Simulation summary

LiNd4Ga6Al6 (Im-3m) / a learned potential, at 300 K with vibrations, on a structure that the potential relaxed and DFT didn't / volume at 300 K with vibrations by a learned potential 20.03 Å³ per atom
Sc2TiB4N (R-3m) / a learned potential, at 300 K with vibrations, on a structure that the potential relaxed and DFT didn't / volume at 300 K with vibrations by a learned potential 9.80 Å³ per atom
OsAl (Pm-3m) / a learned potential, at 300 K with vibrations, on a structure that the potential relaxed and DFT didn't / volume at 300 K with vibrations by a learned potential 13.53 Å³ per atom
tetragonal CuMn<sub>2</sub>AlTe<sub>4</sub> (No. 121) / a learned potential, at 300 K with vibrations, on a structure that the potential relaxed and DFT didn't / volume at 300 K with vibrations by a learned potential 29.55 Å³ per atom
NaNiSbO4 (Pmc21) / a learned potential, at 300 K with vibrations, on a structure that the potential relaxed and DFT didn't / volume at 300 K with vibrations by a learned potential 10.98 Å³ per atom
trigonal YAlTeO<sub>6</sub> (No. 149) / a learned potential, at 300 K with vibrations, on a structure that the potential relaxed and DFT didn't / volume at 300 K with vibrations by a learned potential 11.77 Å³ per atom
tetragonal MnAl<sub>2</sub>Te<sub>4</sub> (No. 82) / a learned potential, at 300 K with vibrations, on a structure that the potential relaxed and DFT didn't / volume at 300 K with vibrations by a learned potential 31.30 Å³ per atom
Cs2PbZnF6 (Fm-3m) / a learned potential, at 300 K with vibrations, on a structure that the potential relaxed and DFT didn't / volume at 300 K with vibrations by a learned potential 18.09 Å³ per atom
B3 Cu1 Ti2 (Cmcm) / a learned potential, at 300 K with vibrations, on a structure that the potential relaxed and DFT didn't / volume at 300 K with vibrations by a learned potential 9.73 Å³ per atom
β-tungsten disilicide / a learned potential, at 300 K with vibrations, on a structure that the potential relaxed and DFT didn't / volume at 300 K with vibrations by a learned potential 13.45 Å³ per atom; vs measured: WSi2 (I4/mmm): volume = 13.48 Å³/atom (diffraction)
Sc9W11Ge4Si12 (Pm) / a learned potential, at 300 K with vibrations, on a structure that the potential relaxed and DFT didn't / volume at 300 K with vibrations by a learned potential 15.90 Å³ per atom
rhombohedral Cu<sub>4</sub>AgCd<sub>2</sub> (No. 148) / a learned potential, at 300 K with vibrations, on a structure that the potential relaxed and DFT didn't / volume at 300 K with vibrations by a learned potential 15.18 Å³ per atom
cubic MnCoAs (No. 216) / a learned potential, at 300 K with vibrations, on a structure that the potential relaxed and DFT didn't / volume at 300 K with vibrations by a learned potential 14.34 Å³ per atom
cubic Sn<sub>3</sub>N<sub>4</sub> (tin nitride) (No. 227) / a learned potential, at 300 K with vibrations, on a structure that the potential relaxed and DFT didn't / volume at 300 K with vibrations by a learned potential 13.04 Å³ per atom
Mg2TiTaO6 (P1) / a learned potential, at 300 K with vibrations, on a structure that the potential relaxed and DFT didn't / volume at 300 K with vibrations by a learned potential 10.82 Å³ per atom
cubic Na<sub>6</sub>Fe<sub>2</sub>ClO<sub>8</sub>F (No. 225) / a learned potential, at 300 K with vibrations, on a structure that the potential relaxed and DFT didn't / volume at 300 K with vibrations by a learned potential 15.58 Å³ per atom
cubic aluminum antimonide / a learned potential, at 300 K with vibrations, on a structure that the potential relaxed and DFT didn't / volume at 300 K with vibrations by a learned potential 28.94 Å³ per atom; vs measured: volume = 28.86 Å³/atom (diffraction)
rhombohedral Os<sub>4</sub>Te<sub>3</sub>Se<sub>5</sub> (No. 146) / a learned potential, at 300 K with vibrations, on a structure that the potential relaxed and DFT didn't / volume at 300 K with vibrations by a learned potential 19.15 Å³ per atom
cubic NiS (nickel(II) sulfide) (No. 221) / a learned potential, at 300 K with vibrations, on a structure that the potential relaxed and DFT didn't / volume at 300 K with vibrations by a learned potential 14.50 Å³ per atom; vs measured: NiS (R3m): volume = 14.02 Å³/atom (diffraction)
NiBi (P63/mmc) / a learned potential, at 300 K with vibrations, on a structure that the potential relaxed and DFT didn't / volume at 300 K with vibrations by a learned potential 19.25 Å³ per atom
cubic Ca<sub>4</sub>Re<sub>6</sub>O<sub>19</sub> (No. 197) / a learned potential, at 300 K with vibrations, on a structure that the potential relaxed and DFT didn't / volume at 300 K with vibrations by a learned potential 12.79 Å³ per atom
HfGeO4 (I41/a) / a learned potential, at 300 K with vibrations, on a structure that the potential relaxed and DFT didn't / volume at 300 K with vibrations by a learned potential 10.28 Å³ per atom; vs measured: volume = 10.34 Å³/atom (diffraction)
cubic Ti<sub>3</sub>Co<sub>2</sub>Zn (No. 227) / a learned potential, at 300 K with vibrations, on a structure that the potential relaxed and DFT didn't / volume at 300 K with vibrations by a learned potential 14.21 Å³ per atom